Within PET-OMAD-S (machine-learned potential), LaAgW2O8 (C2/m, No. 12) ((001) in-plane biaxial strain of -1%) is found to have an E(ε) − E(0) of 0.814 meV per atom and an average of the two in-plane principal stresses (tension taken as positive) of -0.903 GPa. Within DFT-LDA, AgCu5Sn2 (Pm) (+0.5% biaxial strain in the (001) plane) is found to have a N(E) within ~0.2 eV of EF of 0.266 states/eV per atom, an E(ε) − E(0) of 0.307 meV per atom and an average of the two in-plane principal stresses (tension taken as positive) of 0.705 GPa. Within DFT (PBEsol), SrGa4 (I4/mmm, No. 139) is found to have a N(E) within ~0.2 eV of EF of 0.215 states/eV per atom, a free-carrier plasma energy averaged over all directions of 4.715 eV, a free-carrier plasma energy in the ab plane of 5.375 eV, a ħω_p,c of 2.987 eV, a directionally averaged resistivity–mean free path product of 22.29 10⁻¹⁶ Ω m² and a resistivity–mean free path product in the basal plane of 17.77 10⁻¹⁶ Ω m². ordered In0.25Ga0.25Al0.5P (Cm, No. 8) was studied in DFT (PBEsol), where its me* equals 0.33 m_e. Within DFT (PBE), D03-ordered Fe3Al is found to have a N(E) within ~0.2 eV of EF of 1.035 states/eV per atom, a mean magnitude of the group velocity on the Fermi surface of 2.627 10⁵ m/s, a spin polarisation of the electronic states near the Fermi level of -51.88 % and a maximum spin magnetic moment on a single atom of 2.437 μ_B. In experiments on it, the ordered moment is 2.16 μB (DO3, for Fe, 298 K, Fe_II site (8 Fe neighbours), spin moment, neutron diffraction). Ga3AlN4 (Pm) (-1% biaxial strain in the (001) plane) was studied in DFT (PBEsol), where its longest Ga bond length in the first coordination shell equals 1.953 angstrom and its strain along the (001) plane normal equals 0.651 %. antiperovskite Cr3GaN (Pm-3m) (+3% uniaxial strain along [111], other dimensions held) was studied in PET-OMAD-S (machine-learned potential), where its E(ε) − E(0) equals 10.53 meV per atom and its uniaxial stress (tension positive) equals 10.02 GPa. FePdB2 (Amm2) was studied in SevenNet-0 (machine-learned potential) (remark: doubtful: it relaxed to a cell whose proportions differ from the given one's by over 8%), where its frequency of the lowest Γ-point optical mode (negative values denote imaginary frequencies) equals 67.17 cm-1. Within GFN1-xTB (tight binding), Ti (Fm-3m) is found to have a total energy with respect to the body-centered cubic phase of -144.1 meV per atom. Within RPBE, Ga3As2Sb (P3m1, No. 156) is found to have a frequency of the lowest Γ-point optical mode (negative values denote imaginary frequencies) of 49.33 cm-1. Bi2SeTe2 (Cm, No. 8) was studied in SevenNet-0 (machine-learned potential) (remark: doubtful: it includes the strain energy of another functional's geometry), where its heat of formation equals -0.21 eV per atom. As measured, Bi2SeTe2 (R-3m) has a formation enthalpy of -101.6 kJ/mol, or -0.2106 eV/atom (powder, 298 K, EMF of concentration cells). CoAl (P-6m2, No. 187) was studied in DFT (PBEsol), where its N(E) within ~0.2 eV of EF equals 0.666 states/eV per atom, its mean magnitude of the group velocity on the Fermi surface equals 4.407 10⁵ m/s, its spin polarisation of the electronic states near the Fermi level equals -11.64 % and its maximum spin magnetic moment on a single atom equals 0.626 μ_B.